HISS predicts that Au3BaTl3 in Pmmn has a calculated band gap of 0.00 eV.
r²SCAN predicts that a (010)-oriented surface of B2Co2Nb in Cmc2_1 (14.2 Å thick layer) has a calculated band gap of 0.00 eV.
GAM gives a (100)-oriented surface of Na2PtS2 in Immm (10.6 Å thick layer) a calculated band gap of 0.00 eV.
HSE gives a (110)-oriented surface of Pt3Ru in P4/mmm (9.7 Å thick layer) a calculated band gap of 0.00 eV.
HSE predicts that a (001) film of Pd4Au3 (about 10 Å thick ({110} on the underlying cubic axes), with Ag for the outermost Pd) has a calculated band gap of 0.00 eV.
HSE predicts that a (10-10)-oriented surface of Fr2I6Th in P-3m1 (21.8 Å thick layer) has a calculated band gap of 4.14 eV.
HSE predicts that a (110)-oriented surface of O2Ta in I4_1/a (6.8 Å thick layer) has a calculated band gap of 1.29 eV. In the lab, O2Ta (P42/mnm) shows a band gap of 0.3 eV (film, spectroscopic ellipsometry).
HISS gives the (010) surface of AlBN2 in Pc (16.9 Å film) a calculated band gap of 4.69 eV.
HSE03 predicts that the (100) surface of CdZn4O5 in I-4 (7.3 Å film) has a calculated band gap of 2.07 eV.
HSE predicts that the (100) surface of Au4Ag3Sn2 in C2/m (17.5 Å film) has a calculated band gap of 0.00 eV.
GGA-PBEsol predicts that a (001)-oriented surface of CoNiSi2 in P2_1 (4.4 Å thick layer) has a calculated band gap of 0.00 eV.
r²SCAN predicts that a (11-20)-oriented surface of Al3NiPt in P3m1 (4.1 Å thick layer) has a calculated band gap of 0.00 eV.
HISS predicts that a film with its surfaces parallel to the (11-20) planes of CaIrLa2 (roughly 8 angstroms thick, using the ordered phase's crystallographic axes, outermost calcium atoms replaced by yttrium) has a calculated band gap of 0.00 eV.
HSE gives Ba6PtS5 in C2/m a calculated band gap of 3.29 eV.
r²SCAN gives HfAu5Ag2 in Fmmm a calculated band gap of 0.00 eV.
HSEsol gives a (010)-oriented surface of CdCl2OPb in P2_1/c (18.1 Å thick layer) a calculated band gap of 4.42 eV.
HSE gives a film with its surfaces parallel to the (001) planes of HfSbTi2 (roughly 8 angstroms thick, using the ordered phase's crystallographic axes, outermost titanium atoms replaced by tantalum) a calculated band gap of 0.00 eV.
r2SCAN-L predicts that B8V3W in P6/mmm has a calculated band gap of 0.00 eV.
r²SCAN gives a (100)-oriented surface of BiCl6CuTl in C2 (3.5 Å thick layer) a calculated band gap of 1.08 eV.
r2SCAN-L gives GeSc8Se4Sn3 in R-3m a calculated band gap of 0.00 eV.
rVV10 gives a sheet of Sn2PtSe6 in C2/m (1 layer) a calculated band gap of 0.89 eV.
GGA-PBEsol predicts that the (100) surface of LiMgBN2 in I-4m2 (7.6 Å film) has a calculated band gap of 2.51 eV.
HISS gives CoFeNi3 in Cmcm a calculated band gap of 0.00 eV.
HISS gives a (100)-oriented surface of BaSeTe in Imm2 (8.7 Å thick layer) a calculated band gap of 0.00 eV.
HSE gives C2N2S4Sc3Y5 in Cm a calculated band gap of 0.00 eV.
GGA-PBEsol predicts that AgSr2Zn in P4/mmm has a calculated band gap of 0.00 eV.
HSE gives AlAs4GaInSb in I-4 a calculated band gap of 0.00 eV.
HSE gives a (10-10)-oriented surface of Cd2MgSe3 in P-3m1 (3.4 Å thick layer) a calculated band gap of 1.59 eV.
HSE predicts that SZr in I4_1md has a calculated band gap of 0.36 eV. In the lab, SZr (NaCl type, Fm-3m) shows a band gap of 0 eV (a metal, no gap).
HSE gives C4Nb2TiW in R3m a calculated band gap of 0.00 eV.
HSE12 predicts that a film with its surfaces parallel to the (100) planes of Rh5V4 (slab thickness ca. 8 Å, Miller indices {110} in the underlying cubic lattice, Ru substitution at the outermost Rh positions) has a calculated band gap of 0.00 eV.
GGA-PBEsol predicts that Cd5Hg2S4Se6Zn3 in Cm has a calculated band gap of 0.26 eV.